Calculated properties

DD-r2SCANH run on beta′-MoO3 (space group P21/c) finished: calculated widest gap near the Fermi level = 3.273 eV, calculated gap between filled and empty levels = 3.273 eV [experimental value: MoO3 (α): band gap 3.0 eV (approximate, reported values vary from 2.7 to 3.2 eV)]
r²SCAN run on eta-Ti3N2 (space group R-3m), O substituting for N, 1 in 14 finished: density of states within about 0.4 eV of the Fermi level = 0.462 states/eV per atom
HISS run on calcium yttrium aluminum oxide CaY2AlO (space group P4/mmm) finished: volume = 21.2 Å³/atom
LDA run on γ-CuTi finished: density of states within about 0.4 eV of the Fermi level = 0.606 states/eV per atom
r²SCAN run on La-Rh compound La4Rh (space group I41/amd), neutral V_Rh, 30-site supercell finished: density of states within about 0.4 eV of the Fermi level = 1.260 states/eV per atom
r²SCAN run on (0001) hcp Ca surface, t_film = 19.2 Å finished: work function = 3.08 eV [experimental value: Ca (Fm-3m): work function 2.87 eV]
HISS run on francium rubidium tantalum telluride FrRb2TaTe4 (space group I-42m), (100) slab, t_film = 8.7 Å finished: calculated band gap = 2.33 eV
GGA-PBEsol run on Np-Co compound NpCo2 (space group Fd-3m), La_Np, x_La = 25% finished: lattice constant a = 6.892 Å, mean distance from the doped site to its 16 nearest neighbours = 2.934 Å, change in volume per atom = 4.140 %
HSE06 run on scandium nickel phosphide ScNi6P4 (space group P-6m2), neutral V_P (6-fold site), 33-site supercell finished: density of states within about 0.4 eV of the Fermi level = 0.331 states/eV per atom
GGA-PBEsol run on scandium platinum phosphide ScPt5P (space group P4/mmm), neutral V_Sc, 28-site supercell finished: density of states within about 0.4 eV of the Fermi level = 0.385 states/eV per atom
HSE06 run on (110) FeB-type TiSi surface, t_film = 7.9 Å finished: calculated band gap = 0.00 eV [experimental value: bulk TiSi (Pnma): band gap 0 eV (metallic, no gap)]
GGA-PBEsol run on Sc-Pt-In compound Sc2Pt2In (space group P4/mbm) (remark: without LO-TO splitting) finished: highest zone-center phonon = 276 cm-1
PET-OMAD-S (machine-learned potential) run on Al3Au2PtTiZrHf (space group Pm) finished: formation energy = -0.75 eV/atom
r²SCAN run on ordered Sn0.5Ge0.25Si0.25 (space group I212121) finished: formation energy = 0.09 eV/atom
vdW-DF-cx run on Ru-Ag-Zn compound RuAg2Zn5 (space group C2/m), Ga_Zn (next to 4 Ru and 8 Zn), 1 of 20 replaced (remark: doubtful: it includes the strain energy of another functional's geometry) finished: substitution energy = 0.02 eV
r2SCAN+rVV10 run on iron zirconium germanide Fe6ZrGe4 (space group R-3m), (0001) slab, t_film = 19.7 Å (remark: not the ground state) finished: magnetic moment = 1.49 μB/atom